DFT results

formula	space group	case	functional	remark	result	measured
tetragonal Co₄PtRuSi₆	I-42m, no. 121	-	PBE	-	average DOS within approximately ±0.4 eV of the Fermi level 0.647 states/eV per atom	-
orthorhombic InAgTl₄H₈	Cmmm, no. 65	on the lattice of Cs4AgInH8	PBE	-	average DOS within approximately ±0.4 eV of the Fermi level 0.207 states/eV per atom	-
Ti7NiSi8	Cm	-0.8% biaxial strain in the (100) plane	PBE	-	average DOS within approximately ±0.4 eV of the Fermi level 0.533 states/eV per atom; E(ε) − E(0) 1.545 meV atom⁻¹; mean in-plane normal stress in the tension-positive convention -2.120 GPa	-
monoclinic TaTiSi₄	C2/m, no. 12	-	PBEsol	-	average DOS within approximately ±0.4 eV of the Fermi level 0.407 states/eV per atom	-
trigonal Ga₃N₂As	P3m1, no. 156	-	r²SCAN	-	average DOS within approximately ±0.4 eV of the Fermi level 0.099 states/eV per atom	-
orthorhombic Sn₄Cu₄NiAu₃	Amm2, no. 38	-	revPBE	-	average DOS within approximately ±0.4 eV of the Fermi level 0.330 states/eV per atom	-
trigonal ordered Sn₀.₂₅Si₁.₇₅GeC	P3m1, no. 156	+1.6% biaxial strain in the (0001) plane	PBE	-	average DOS within approximately ±0.4 eV of the Fermi level 0.109 states/eV per atom	-
hexagonal manganese bismuth	P6₃/mmc, no. 194	spins alternating (10-10) planes	RPBE	-	average DOS within approximately ±0.4 eV of the Fermi level 0.762 states/eV per atom; highest spin moment of any atom 3.425 Bohr magnetons	MnBi (P63/mmc): ordered moment = 3.5 μB (single crystal, for Mn, 300 K, single-crystal neutron diffraction)
orthorhombic ordered NbW₀.₅Mo₀.₅Se₄	Pmm2, no. 25	-2.25% uniaxial strain along [001]	r2SCAN+rVV10	doubtful: the average over energy may be far from the value at the Fermi level itself, and can even change the other way	average DOS within approximately ±0.4 eV of the Fermi level 0.432 states/eV per atom	-
orthorhombic NbHf₃O₈	Cmmm, no. 65	-	PBE	doubtful	average DOS within approximately ±0.4 eV of the Fermi level 0.337 states/eV per atom	-
trigonal Hf₂WSiO₈	P3m1, no. 156	-	r²SCAN	-	average DOS within approximately ±0.4 eV of the Fermi level 0.368 states/eV per atom	-
hexagonal ordered W₀.₂₅Mo₀.₇₅N	P-6m2, no. 187	-	LAK	-	average DOS within approximately ±0.4 eV of the Fermi level 0.517 states/eV per atom	-
TiSn3Se8	P2/m	+1.5% biaxial strain in the (100) plane	PBE+D3(BJ)	-	average DOS within approximately ±0.4 eV of the Fermi level 0.404 states/eV per atom; E(ε) − E(0) 3.363 meV atom⁻¹; mean in-plane normal stress in the tension-positive convention 1.400 GPa	-
trigonal AlGaNAs	P3m1, no. 156	-	PBE+D3(BJ)	-	average DOS within approximately ±0.4 eV of the Fermi level 0.107 states/eV per atom	-
orthorhombic RuMoN₂	Cmc2₁, no. 36	+1% biaxial strain in the (001) plane	PBEsol	-	average DOS within approximately ±0.4 eV of the Fermi level 0.637 states/eV per atom	-
tetragonal Ta₇ZrC₈	I4/mmm, no. 139	+2.4% biaxial strain in the (001) plane	PBE	-	average DOS within approximately ±0.4 eV of the Fermi level 0.306 states/eV per atom	-
trigonal HgPd₂Se₃	P-3m1, no. 164	-	optB86b-vdW	-	average DOS within approximately ±0.4 eV of the Fermi level 0.242 states/eV per atom	-
PtPdTeSe3	Pc	+2% biaxial strain in the (001) plane	LDA	-	average DOS within approximately ±0.4 eV of the Fermi level 0.262 states/eV per atom	-
monoclinic Co₄B₃	C2/c, no. 15	+1% uniaxial strain along [001], other dimensions held	PBE	-	average DOS within approximately ±0.4 eV of the Fermi level 0.953 states/eV per atom; spin polarization near E_F -25.58 %; highest spin moment of any atom 0.345 Bohr magnetons; E(ε) − E(0) 0.863 meV atom⁻¹; stress along the uniaxial loading direction (positive for tension) 3.358 GPa	-
monoclinic MnPS₄	C2/m, no. 12	-	rVV10	-	average DOS within approximately ±0.4 eV of the Fermi level 0.301 states/eV per atom; spin polarization near E_F 50.04 %; highest spin moment of any atom 3.429 Bohr magnetons	-
trigonal ReMoW₂S₈	P3m1, no. 156	at 8 GPa	PBE+D3(BJ)	-	average DOS within approximately ±0.4 eV of the Fermi level 0.232 states/eV per atom	-
monoclinic WTaC₂	C2/m, no. 12	-	PBEsol	-	average DOS within approximately ±0.4 eV of the Fermi level 0.393 states/eV per atom	-
tetragonal MoRe₃O₁₂	P4/mmm, no. 123	-	PBE	-	average DOS within approximately ±0.4 eV of the Fermi level 0.187 states/eV per atom	-
trigonal Sn₃Co₆TiSi₃	P3m1, no. 156	-	PBE	-	average DOS within approximately ±0.4 eV of the Fermi level 0.887 states/eV per atom; spin polarization near E_F -0.76 %; highest spin moment of any atom 0.293 Bohr magnetons	-